Computed values

GGA-PBEsol gives InGa5P3As3 (Pm) (-3% uniaxial strain along [100]) a cell volume per atom of 21.9 Å³/atom.

GGA-PBEsol predicts that a sheet of Cu2WS4 has a hole effective mass (harmonic mean over directions) of 0.546 m0.

GGA-PBEsol gives ordered Ge0.5Sn0.5O2 (P21/m, no. 11) a cell volume per atom of 12.2 Å³/atom.

r²SCAN predicts that Na2Zn2O3 (P21/c, no. 14) (-1.2% (100) biaxial strain) has a calculated minimum direct band gap of 1.607 eV.

r2SCAN+D3(BJ) gives beta-quartz GeO2 (remark: without LO-TO splitting) a highest-frequency Γ mode without LO–TO splitting of 1052 cm^-1. Experimentally, GeO2 (rutile, P42/mnm) has a highest zone-centre phonon of 870 cm⁻¹ (B2g Raman).

MACE-MPA-0+D3(BJ) (machine-learned potential) gives Ga2Al2GeO8 (C2/m, no. 12) a formation energy from the elements of -2.47 eV per atom.

PET-OMat-S (machine-learned potential) gives TiMo3Co8 (P-4m2, no. 115) (remark: without LO-TO splitting) a highest-frequency Γ mode without LO–TO splitting of 386 cm^-1.

GGA-PBEsol predicts that W2MoSi6 (C222, no. 21) (at p = 10 GPa) has a calculated band gap E_g of 0.00 eV.

HSEsol predicts that Gd3YNi4Sb4 (P-43m, no. 215) (at p = 12 GPa) has a net spin moment of 1.75 μ_B/atom.

HSE gives α-Si3N4 (P31c) (-2% biaxial strain in the (0001) plane) a calculated minimum direct band gap of 6.543 eV. When unstrained Si3N4 (P31c) is measured, the optical gap is 5.6 eV (powder, diffuse reflectance edge).

SevenNet-l3i5 (machine-learned potential) predicts that magnetite (Fe3O4) (Fd-3m, no. 227) (-1% [001] uniaxial strain) has an elastic strain energy of 0.317 meV atom⁻¹ and a uniaxial stress (tension positive) of -0.834 GPa.

PET-OMAD-S (machine-learned potential) predicts that ordered Ge0.5Si0.5O2 (P21/c, no. 14) (+1% [100] uniaxial strain, lateral dimensions fixed) has an elastic strain energy of 1.164 meV atom⁻¹ and a uniaxial stress (tension positive) of 4.296 GPa.

GGA-PBE gives a sheet of In5GaTe2Se4 (remark: doubtful) a CBM depth below vacuum of 4.35 eV.

HSEsol predicts that CdSnO2 (P4/nmm, no. 129) (at p = 0.5 GPa) has a calculated band gap E_g of 1.64 eV.

GGA-PBEsol gives ZrPtSi (F-43m, no. 216) a modulus of rigidity (Hill average) of 68.90 GPa, a VRH Young's modulus of 182.7 GPa, a c11 of 246.4 GPa, a c12 of 138.5 GPa and a c44 of 81.18 GPa.

PBE+D4 predicts that ordered InSb0.5As0.5 (Cm, no. 8) (Cm site ordering) has a cell volume per atom of 31.9 Å³/atom.

DFT-LDA gives tetragonal BaFe2As2 (I4/mmm) (remark: doubtful) a density of states within about 0.2 eV of the Fermi energy of 0.642 states/eV per atom.

SCAN gives Pt7Rh (Amm2, no. 38) (lattice fixed to that of Ru7Rh) a density of states within about 0.2 eV of the Fermi energy of 1.729 states/eV per atom.

GGA-PBEsol predicts that a sheet of Si has an average in-plane Young's modulus Y_2D of 70.31 N/m.

GGA-PBE predicts that Ag2Bi2Se3S (Imm2) (on the lattice of Na2Bi2Se3S) has a calculated minimum direct band gap of 0.287 eV.

GGA-PBE predicts that tetragonal TiRh (+2.4% (001) biaxial strain) has a density of states within about 0.2 eV of the Fermi energy of 1.308 states/eV per atom, a mean Fermi speed of 3.429 10⁵ m/s and a mean in-plane stress σ_∥ (positive = tensile) of 1.977 GPa.

GGA-PBEsol predicts that an isolated sheet of SnSSe (biaxial in-plane strain ε = +2%) has an elastic strain energy of 7.604 meV atom⁻¹ and an average in-plane stress σ_2D (+ tensile, − compressive) of 1.573 N/m.

MACE-MPA-0 (machine-learned potential) gives HfZr3O8 (R-3m) a B_0 of 235 GPa.

GGA-PBE predicts that Ba2HgZnO4 (P2) has a formation energy from the elements of -1.72 eV per atom.

PET-OMat-S (machine-learned potential) predicts that zinc-blende SiGe (F-43m) has a formation energy from the elements of 0.03 eV per atom.

GGA-PBE gives LiCr3Fe3P4 (P-6m2, no. 187) a net spin moment of 0.54 μ_B/atom.

EAM (force field) gives PtAgPb (Imma, no. 74) (remark: doubtful: it relaxed to a cell whose proportions differ from the given one's by over 8%) a B_0 of 82 GPa.

r2SCAN+rVV10 predicts that Sr3ZrSn2O9 (Cmmm, no. 65) (remark: doubtful: it includes the strain energy of another functional's geometry) has a formation energy from the elements of -2.94 eV per atom.

GGA-PBEsol predicts that SrLa2Sn3O9 (P-3m1, no. 164) has a density of states within about 0.4 eV of the Fermi energy of 0.443 states/eV per atom.

GGA-PBEsol gives Li2Cl3 (R-3c, no. 167) (lattice fixed to that of Ag2Cl3) a density of states within about 0.2 eV of the Fermi energy of 1.397 states/eV per atom.

PET-OMat-S (machine-learned potential) predicts that BaSrHfTiO6 (F-43m, no. 216) (+1.2% (110) biaxial strain) has an elastic strain energy of 3.656 meV atom⁻¹ and a mean in-plane stress σ_∥ (positive = tensile) of 3.330 GPa.

PET-OMat-S (machine-learned potential) predicts that Heusler VFe2Al (-4.5% [001] uniaxial strain) (remark: without LO-TO splitting) has a highest-frequency Γ mode without LO–TO splitting of 415 cm^-1.